- Ta2Fe [P-3m1], under 2.5 GPa pressure: hybrid DFT (HSE06) mean density of states in a window of roughly ±0.2 eV centred on EF 0.269 states/eV per atom
- LaPdGe2Si [I4mm], ε_biax = -2% in the (100) plane: MACE-MPA-0 (machine-learned potential) lowest optical phonon frequency at Γ (imaginary shown as negative) 85.96 cm^-1
- Cu2HgGeSSe3 [Cm], under 2 GPa pressure: DFT (LDA) average volume per atom 20.9 Å^3/atom
- enargite Cu3AsS4, ε_biax = -0.5% in the (100) plane: DFT-PBEsol (remark: without LO-TO splitting) ω_max(Γ) 347 cm^-1
- MgIn4GaO8 [R3m]: DFT-PBEsol polycrystalline longitudinal sound velocity 5.800 km s⁻¹, transverse acoustic velocity vT in polycrystalline form 2.863 km s⁻¹, θD from the mean sound velocity 407.9 K
- Cd2GeSiAs3P [P1]: PET-OMAD-S (machine-learned potential) bulk modulus B0 65 GPa
- Cu2Al [P4/nmm]: hybrid DFT (HSE06) mean density of states in a window of roughly ±0.2 eV centred on EF 0.286 states/eV per atom
- SP2O6F2 [P-3]: HSE06+D3 lowest optical phonon frequency at Γ (imaginary shown as negative) -309.1 cm^-1
- BaRhCoAs2 [F222]: SOGGA average volume per atom 19.4 Å^3/atom
- Cs2Cd2SSe2 [C2/m], +2% biaxial strain in the (100) plane: rSCAN theoretical energy gap 1.75 eV
- Mg2Pb2SnS5 [R3m]: hybrid DFT (HSE06) average volume per atom 22.5 Å^3/atom
- Al2GeTe [I-42d], shear strain of +1.5% between the [100] and [001] directions: DFT (r2SCAN) strain energy 0.778 meV/atom, shear stress 0.621 GPa
- Mg2NbPd3 [P4/mmm], ε_biax = -1% in the (100) plane: N12 mean density of states in a window of roughly ±0.2 eV centred on EF 0.408 states/eV per atom, strain energy 2.551 meV/atom, mean biaxial stress (tension positive) -2.456 GPa
- CaMgC4 [Cmmm]: SCAN average volume per atom 15.1 Å^3/atom
- BeO (beryllia) [P4_2/mnm], +4.5% [100] uniaxial strain: DFT-PBEsol lowest optical phonon frequency at Γ (imaginary shown as negative) 195.7 cm^-1, relative permittivity εr (electronic contribution, averaged over directions) 3.059, directionally averaged long-wavelength refractive index 1.749; vs measured: unstrained BeO (P63mc): electronic permittivity 2.95 (square of refractive index); unstrained BeO (hexagonal, P63mc): refractive index 1.72 (at 589 nm)
- Al2In2PAsSb2 [Fmm2]: MS2 (remark: doubtful: it includes the strain energy of another functional's geometry) energy of mixing ΔE_mix (reference states: In4PAsSb2 and Al4PAsSb2, both in space group I-42m) 10.65 meV/atom
- Ru2ZnAl3 [Cmmm]: DFT (r2SCAN) lowest optical phonon frequency at Γ (imaginary shown as negative) 95.20 cm^-1
- MgHfIrAl [F-43m]: hybrid DFT (HSE06) bulk modulus B0 145 GPa
- LuPd2Si2 [I4/mmm]: WC mean density of states in a window of roughly ±0.2 eV centred on EF 0.474 states/eV per atom
- CuPN2 [I-42d], +2.25% [110] uniaxial strain: DFT (r2SCAN) strain energy 3.580 meV/atom, uniaxial tensile stress (negative in compression) 5.508 GPa
- Al4GaSb4As [Imm2]: hybrid DFT (HSE06) theoretical energy gap 1.28 eV
- PbCl2 (lead dichloride) [P2_1/m], ε_biax = +1.5% in the (100) plane: DSH theoretical energy gap 5.36 eV; vs measured: PbCl2 (Pnma): band gap 4.86 eV (probably a direct gap, at an unstated temperature, from optical spectra, on microcrystals embedded in NaCl)
- ordered Ge0.5Sn0.5 [Pmma]: TPSS mean density of states in a window of roughly ±0.2 eV centred on EF 0.099 states/eV per atom
- Ta2PtAl3 [R-3m]: DFT (LDA) mean density of states in a window of roughly ±0.2 eV centred on EF 0.444 states/eV per atom
- In2Ga3BSb6 [Pmm2]: DFT-PBEsol transverse acoustic velocity vT in polycrystalline form 2.140 km s⁻¹, θD from the mean sound velocity 232.8 K
- ZrNi4Ga [F-43m]: WC theoretical energy gap 0.00 eV
- Cd2ZnS2Te [Imm2]: DFT (r2SCAN) lowest optical phonon frequency at Γ (imaginary shown as negative) 44.18 cm^-1, directionally averaged lattice thermal conductivity κL at 300 K 6.522 W/(m K), lattice thermal conductivity (κxx + κyy + κzz)/3 at 300 K with one isotope per element 6.724 W/(m K)
- Sc3Pt2In [P4/mmm]: LDA+SOC mean density of states in a window of roughly ±0.2 eV centred on EF 0.727 states/eV per atom
- ZnCdHg2Te4 [P-42m]: PET-OMAD-S+D3(BJ) (machine-learned potential) stiffness matrix element C44 19.82 GPa, Poisson's ratio (Hill) 0.368, polycrystalline longitudinal sound velocity 3.018 km s⁻¹, transverse acoustic velocity vT in polycrystalline form 1.379 km s⁻¹, θD from the mean sound velocity 146.5 K
- BaHfIrAl [F-43m]: BEEF-vdW average volume per atom 20.9 Å^3/atom
- Pt2CuAl [I4/mmm]: RPA@r2SCAN energy difference ΔE with respect to the P4/mmm phase -14.26 meV/atom
- PtAg2Au [P4/mmm]: DFT (r2SCAN) mean density of states in a window of roughly ±0.4 eV centred on EF 0.317 states/eV per atom, highest zone-center phonon frequency of the computed cell 182.6 cm^-1